First-principles data

PbMg7S6Se2 (P3m1); r2SCAN; volume: 24.8 Å³ per atom
TiMoReS6 (P3m1), at 4 GPa; rVV10; volume: 17.4 Å³ per atom
Ti6MoAl5 (Cmmm); EAM (force field); volume: 17.8 Å³ per atom
Al2Se3 (Pna21); r2SCAN; volume: 22.0 Å³ per atom [experiment: Al2Se3 (Cc): volume 24.63 Å³/atom (diffraction)]
Au2CuIn4 (R-3m); PBEsol; volume: 21.4 Å³ per atom
L21 Co2FeAl, +2.4% biaxial strain in the (110) plane; EAM (force field); volume: 12.5 Å³ per atom
In4Pd2GaAl (P-6m2); r2SCAN; volume: 20.5 Å³ per atom
ZrNi2In5 (I4/mmm), +1.5% biaxial strain in the (001) plane; r2SCAN; volume: 19.0 Å³ per atom
Cs3RbIr2Cl2Br10 (Pmm2); r2SCAN; volume: 33.2 Å³ per atom
KNaSrCaI6 (R3), +2% uniaxial strain along [11-20]; SevenNet-l3i5 (machine-learned potential); volume: 45.3 Å³ per atom
Ba3CaAg4Se2Te2F4 (I4mm), +1.6% biaxial strain in the (001) plane; r2SCAN; volume: 23.0 Å³ per atom
TiWCoAl6 (P2); PET-OMat-S (machine-learned potential); volume: 15.0 Å³ per atom
CaK2Se2 (P-3m1), -0.8% biaxial strain in the (10-10) plane; LDA; volume: 28.8 Å³ per atom
TiRh4ZnCdAl (P4mm), +2% uniaxial strain along [001]; SevenNet-0 (machine-learned potential); volume: 14.8 Å³ per atom
Sr3Mg2Cu2As4 (P-3m1); r2SCAN; volume: 23.5 Å³ per atom
C8H4N2S2 (P21/c), at 2 GPa; rVV10; volume: 10.5 Å³ per atom [experiment: C8H4N2S2 (P21/c) at ambient pressure: volume 11.69 Å³/atom (153 K, diffraction)]